Simulation summary

* orthorhombic lanthanum indate: SevenNet-0 (machine-learned potential) average volume per atom 14.5 Å3/atom [experiment: volume = 13.97 Å³/atom (295 K, diffraction)]